Formula, Symmetry, Case, Functional, Remark, Result
AlBaSi, P6₃/mmc, (101̄2) facet, r2SCAN+rVV10, -, surface energy per unit area 0.80 J m-2
monoclinic AlNbO4, C2/m, -, "a hybrid's calculation of manganese's light (HSE06 ΔSCF on r2SCAN+U's structure, scaled to measurement)", -, ²E → ⁴A₂ transition energy of Mn⁴⁺ 1.79 eV
"1000 °C-grown ZnTe + 5% CdTe alloy (anion share 0.2, P dopant at 10^19.3 atoms/cm³)", -, -, VASP (PBEsol), "in holes, at the solubility limit", base-10 logarithm of the doping limit per cm³ 20.32
BClO, Pca2₁, (0 1 1) facet, r2SCAN+D4, may be polar, surface energy per unit area 0.25 J m-2
zircon-type BNbO₄, -, -, HSE06, -, theoretical bandgap energy 4.29 eV
AlGe₃LaRh₆, P6̄m2, -, r2SCAN, -, mass density 9.65 g cm⁻³; decomposition energy (negative if stable) 30 meV atom⁻¹; cohesive energy of the solid 5.52 eV per atom; DOS at the Fermi level 0.41 per eV per atom
CsPb₅Rh₂Tl, Cmmm, -, PBE, -, formation energy from the elements -0.07 eV per atom
AlMgO₄Sc, P2/m, -, r2SCAN+rVV10, -, cell volume per atom 10.7 Å3/atom
Cl₄MgRb₂, I4/mmm, -, r2SCAN, -, r2SCAN electronic dielectric constant 2.48
Sn in Al30Ga16B2N48 at +1% strain, -, -, "Our DFT code (r2SCAN, Freysoldt)", -, depth of the (+/−) level -0.215 eV; U (correlation energy) 0.533 eV
CaBe2Ge2-type As₂BaPt₂, -, -, r2SCAN, -, mass density 10.68 g cm⁻³; decomposition energy (negative if stable) 70 meV atom⁻¹; cohesive energy of the solid 4.66 eV per atom; DOS at the Fermi level 0.61 per eV per atom
Cu3Ni/Rh(111) at −1% strain, -, -, our DFT code (PBE), -, center of the d band -2.12 eV; lowest second-layer exchange energy 0.02 eV; upward shift of OH from the scaling line -0.32 eV; η(ORR) 1.80 V